DFT results

tetradymite-type Sb2SeTe2 ((0001)-plane biaxial strain: +0.75%) was studied in PBE+D3(BJ), where its volume equals 30 Å³ per atom. As measured, unstrained Sb2SeTe2 (R-3m) has a volume of 30.32 Å³/atom (302 K, diffraction).
Mo2Si5C7 (R3m) (at 8 GPa) was studied in DFT (PBEsol), where its volume equals 11 Å³ per atom.
Within DFT (PBE), O2 Si1 (No. 15) ((010)-plane biaxial strain: +1.6%) is found to have a longest distance from O to its first shell of neighbours of 1.639 Å and a strain normal to the (010) plane of 0.647 %.
Within r2SCAN meta-GGA, Co1 Fe1 (No. 166) is found to have a net magnetic moment of 2.2 μB per atom. Experimentally, Co1 Fe1 (CuZn type, Pm-3m) has a saturation moment per atom of 2.35 μB (0 K, ordered state).
PbTeO3 (P21/m) (+1% uniaxial strain along [010]) was studied in DFT (PBEsol), where its hole mass (harmonic mean over directions) equals 1.234 m_e.
Ba2 Cs1 I2 P1 (No. 187) was studied in B3LYP, where its calculated smallest direct gap equals 2.387 eV.
Within rev-vdW-DF2, ordered W0.5Mo0.5O3 (No. 11) ((001)-plane biaxial strain: +1%) is found to have a calculated band gap of 1.3 eV.
Within PET-OMat-S (machine-learned potential), Mo1 O9 Re2 (No. 123) is found to have a lowest optical phonon at the zone centre (negative if imaginary) of -61.22 cm⁻¹.